DFT results

We ran isotropic Eliashberg theory in PBEsol on Sn₂Lu (Cmcm) and found that its isotropic Eliashberg Tc is 0.3 K.
When Nb₂BiNaS₄ (R3̄m) is calculated with DFT (LDA), the E_form is -1.17 eV/atom.
We ran DFT (r2SCAN) on S₂I₂ (Aea2) and found that its magnetic moment is 0.00 μ_B/atom.
Experimentally, BiMn (P63/mmc) has a density of 9.013 g/cm³ (low-temperature phase (LTP), calculated from unit cell). When BiMn (P6₃/mmc) is calculated with DFT (PBE), the calculated density is 9.46 g/cm³, the energy relative to competing phases is 234 meV per atom, the cohesive energy is 2.99 eV/atom and the D(EF) is 0.47 per eV per atom.
We ran DFT (r2SCAN) on Th₃CTe (Cmcm) and found that its width of the spectral range with hyperbolic behavior is 0.00 eV, its chroma C* is 9, its CIE 1976 lightness (L*) is 75, its a* is 2, its colour coordinate b* is 9 and its minimum ħω_p over polarizations is 1.65 eV.
We ran DFT (r2SCAN) on Rh3Sn2 (P-6m2) and found that its E_form is -0.29 eV/atom.
We ran r²SCAN+rVV10 on LuTe₂ (P4/nmm) and found that its E_form is -1.18 eV/atom.
When PbAuEr (F-43m) is measured, the volume is 25.00 Å³/atom (diffraction). When PbAuEr (F4̄3m) is calculated with DFT (r2SCAN), the cell volume per atom is 25.5 Å³/atom.
When vacancy-ordered double perovskite Cs2HfBr6 (Fm-3m) is calculated with r²SCAN+rVV10, the highest hole effective mass in any crystal direction is 1.67 m₀, the splitting between the top two valence bands at the VBM is 0.00 eV, the smallest splitting between the lowest and next conduction bands near the conduction band minimum is 0.00 eV, the minimum splitting between the top two valence bands near the VBM is 0.00 eV, the energy separation between the CBM and the opposite-spin conduction band edge is 0.00 eV and the depth of the highest opposite-spin valence state below the valence band maximum is 0.00 eV.
We ran r²SCAN+rVV10, for the best-conducting or the mean polarisation on HfBF (P-3m1) and found that its ħω_p of the lowest plasmon (most conductive polarisation or polarisation average) is 16.45 eV.
When Rb2TeI6 (Fm-3m) is calculated with r²SCAN+rVV10, the cell volume per atom is 43.1 Å³/atom.
When WSiO4 (C2/m) is calculated with r²SCAN+U, the calculated E_gap is 1.57 eV.
We ran r²SCAN+rVV10 on antiperovskite Sr₃SbN (Pm3̄m) and found that its Λ at κ_cum/κL = 0.5 (r2SCAN phonon BTE, 300 K) is 4.7 nm, its average lattice thermal conductivity κL at room temperature without isotope scattering (Boltzmann transport equation, r2SCAN) is 2.76 W/(m K), its 4ph scattering rate Γ_4ph normalised by the total rate for heat-carrying modes at room temperature (BTE with r2SCAN force constants) is 15 % and its largest eigenvalue of κ_lat (r2SCAN, phonon BTE, T = 300 K) is 2.75 W/(m K).
When AlGaPd (F4̄3m) is calculated with DFT (r2SCAN), the calculated density is 6.56 g/cm³, the energy relative to competing phases is 75 meV per atom, the cohesive energy is 4.05 eV/atom and the D(EF) is 0.35 per eV per atom.
We ran r²SCAN+rVV10 on Ti₂O₃(OH)₂·2H₂O (C2/m) and found that its E_form is -1.97 eV/atom.
We ran r²SCAN+rVV10, from the optical spectrum on Sc₂SCl₂ (P3̄m1) and found that its plasma frequency of the conduction electrons is 3.40 eV.